First-principles data

Formula	Space group	System	measured	Method	Remark	Work function φ [eV]
HfNi2Sb(10-10)	P63/mmc, #194	film thickness 11.0 Å	-	PBE	-	3.82
CaCdPb(10-10)	P-62m, #189	film thickness 6.7 Å	-	PBE	-	2.74
CoFe(11-20)	P-6m2, #187	film thickness 8.7 Å	-	PBE	-	4.11
ordered Ta0.5Nb0.5	-	(010) slab, ≈14-Å-thick layer, film plane {110} in the underlying cubic frame, outermost Nb exchanged for Ti	-	PW91	-	4.55
IrCoNiCu(1 1 0)	Pmm2, #25	film thickness 8.5 Å	-	PBE	-	5.13
MnSe (manganese monoselenide)	Fm-3m, #225	(0 0 1) face, film thickness 5.2 Å	-	PBEsol	not the ground state	4.49
PdTa2S3Se3	-	P_Se defect (site 1 of 3) in a sheet, sublattice concentration 1/9	-	PBEsol	-	5.50
BaSn3	P63/mmc	(0001) surface, 8.1 Å film	-	PBEsol	-	3.56
MnP-type nickel monosilicide(0 0 1)	Pnma, #62	film thickness 5.6 Å	NiSi (Pnma): work function = 4.84 eV	r²SCAN+rVV10	-	4.47
AgO	I41/a	(001) surface, 4.6 Å film	-	LAK	-	5.63
Hf3Ge2	P4/mbm	(100) surface, 3.6 Å film	-	r2SCAN	-	3.96
Pd	Fm-3m	(111) surface, 11.2 Å film	work function = 5.55 eV ((111) face)	PBE	-	5.23
elemental bismuth-I(0001)	-	film thickness 15.5 Å	Bi (α-As type, R-3m): work function = 4.3 eV	r2SCAN	doubtful	4.12
ordered Hf0.5Ti0.5Ge0.5Si1.5(1 0 0)	C2, #5	film thickness 4.3 Å	-	PBE	-	4.22
VO2 (vanadium(IV) oxide)	-	(100) slab, about 9 Å thick, with selenium in place of the outermost oxygen	-	r2SCAN	-	5.48
Au2AgSn(11-20)	P-6m2, #187	film thickness 4.2 Å	-	PBEsol+D3(BJ)	-	4.26
MnBi (manganese bismuthide)	P63/mmc, #194	(11-20) face, film thickness 8.3 Å	-	LDA	-	4.38
ordered Cs0.5Rb0.5(0 1 0)	P21/m, #11	film thickness 12.6 Å	-	PBEsol	-	2.18
Ta3Mo3N4(1 1 0)	P4mm, #99	film thickness 8.6 Å	-	PBE	-	3.51
1T-platinum(IV) selenide	P-3m1, #164	two-dimensional structure, 5L	-	PBEsol	-	4.76
VOBr	-	Cl substituting for O in a sheet, 12.5% Cl	-	PBEsol	-	4.95
PtCuAl4(1 0 0)	I422, #97	film thickness 9.1 Å	-	PBEsol	-	4.20
S (elemental sulfur)	Cmmm, #65	(0 0 1) face, film thickness 12.9 Å	S (Fddd): work function = 5.4 eV	LDA	-	5.18
TiH2	-	(111) film, about 10 Å thick, with Cl for the outermost H	-	PBEsol	-	3.87
Cu2Al3(0001)	P-3m1, #164	film thickness 5.0 Å	-	PW91	-	4.35
Sr (strontium)	Fm-3m, #225	(0 0 1) face, film thickness 12.0 Å	Sr (fcc, Fm-3m): work function = 2.6 eV	r²SCAN+D3(BJ)	-	2.56
In	P63/mmc	(0001) surface, 13.8 Å film	In (I4/mmm): work function = 4.1 eV	PBE	-	3.86
PdCoO2 delafossite(11-20)	-	film thickness 5.7 Å	PdCoO2 (R-3m): work function = 7.8 eV (single crystal, (0001) face, scanning tunnelling microscopy)	LDA	-	5.15
TaMo	Cmmm	(100) surface, 8.0 Å film	-	PBE	-	3.90
ZrPtSi(1 1 0)	F-43m, #216	film thickness 4.3 Å	-	LDA	doubtful	3.82
ordered Hf0.5Ti0.5N(1 1 0)	P4/mmm, #123	film thickness 6.6 Å	-	PBEsol	-	2.49
BaRhAgAs2(1 0 0)	I-4m2, #119	film thickness 6.7 Å	-	PBE	-	3.51